Simulation summary

formula; space group; system; method; remark; result; measured
TiHfCa3O7; I4mm; -; HSE06; doubtful: it includes the strain energy of another functional's geometry; E_f -3.27 eV/atom; -
Pd2La3Ge4; C2/m; -1% uniaxial strain along [010]; r2SCAN; -; volume 23.2 Å^3/atom; -
CrPdO4; Cmmm; spins parallel; LDA; -; net spin moment 0.21 μB/atom; -
ZnRhCa2O6; C2/m; -; HSE06; -; net spin moment 0.30 μB/atom; -
In2YNaCl6; R3; -; PBEsol; -; "arithmetic mean of the Voigt and Reuss shear moduli 5.79 GPa; Young's modulus (Voigt–Reuss–Hill average) 15.67 GPa; single-crystal elastic constant C11 31.42 GPa; single-crystal elastic constant C12 22.27 GPa; single-crystal elastic constant C13 13.31 GPa"; -
mercuric telluride; P42/mnm; -; PBEsol; -; volume 36.7 Å^3/atom; HgTe (F-43m): volume 33.70 Å³/atom (diffraction)
SnMo3Se2Te6; P3m1; -; revTPSS; -; average DOS within approximately ±0.4 eV of the Fermi level 0.221 states/eV per atom; -
niobium disulphide; P63/mmc; started as P63/mmc; HSE06+D3(BJ); -; "single-crystal elastic constant C33 82.28 GPa; single-crystal elastic constant C44 32.26 GPa; VRH Poisson's ratio 0.184"; -
WIr3Co2; C2/m; -1.5% uniaxial strain along [001]; MACE-MPA-0 (machine-learned potential); -; volume 13.6 Å^3/atom; -
RbAg2AuS2; C2/c; -; MACE-MPA-0 (machine-learned potential); -; bulk elastic modulus 11 GPa; -
Ta2PtTe6; C2/m; -; HSE06+D3(BJ); -; average DOS within approximately ±0.2 eV of the Fermi level 0.332 states/eV per atom; -
C2H4S2; Pna21; at 4.5 GPa; HSE06+D3; -; "longest S–neighbour distance in the first coordination sphere 1.628 angstrom; volumetric strain -25.52 %"; -